DFT results

compound  space group  method  result  lab value
MgGaF5  P-1, No. 2  r2SCAN0  theoretical E_g^dir 9.51 eV; density 3.81 g/cm³; energy above the convex hull of competing phases 67 meV/atom  -
CsSnS3  P-1, No. 2  DFT-HSE06  theoretical E_g^dir 2.87 eV  band gap = 2.44 eV (triclinic)
Mg6GeO8  Fm-3m  DFT-HSE06  theoretical E_g^dir 6.18 eV; theoretical E_g^SOC 6.17 eV  -
LuSe2  C2/m, No. 12  DFT-HSE06  theoretical E_g^dir 2.36 eV  -
MgCdSn2As4  I-4, No. 82  DFT-HSE06  theoretical E_g^dir 0.84 eV  -
Ni3(PO4)(P2O7)  P21/c, No. 14  DFT-HSE06  theoretical E_g^dir 1.05 eV  -
Ta2SbO6F  Imma  DFT-HSE06  theoretical E_g^dir 3.53 eV  -
K4MgF6  R-3c  DFT-HSE06  theoretical E_g^dir 8.47 eV  -
Zn2WO4  C2/c, No. 15  DFT-HSE06  theoretical E_g^dir 1.91 eV  -
langasite-type La3Ga5SnO14  -  r2SCANh  theoretical E_g^dir 5.13 eV; density 6.04 g/cm³; energy above the convex hull of competing phases -4 meV/atom  band gap = 4.6 eV (UV-vis absorption edge)
Hg2Zn2Te3Se  C2, No. 5  DFT-HSE06  theoretical E_g^dir 0.94 eV  -
Mg2CdSe3  Cc, No. 9  DFT-HSE06  theoretical E_g^dir 2.84 eV  -
C2Cl4F2  C2/m, No. 12  DFT-HSE06  theoretical E_g^dir 6.69 eV  -
In2GeSe  I-42d, No. 122  DFT-HSE06  theoretical E_g^dir 0.39 eV; density 5.33 g/cm³; energy above the convex hull of competing phases 20 meV/atom  -
NO3Br  P212121  DFT-HSE06  theoretical E_g^dir 3.69 eV  -
YSc3S6  P21/m, No. 11  DFT-HSE06  theoretical E_g^dir 1.53 eV  -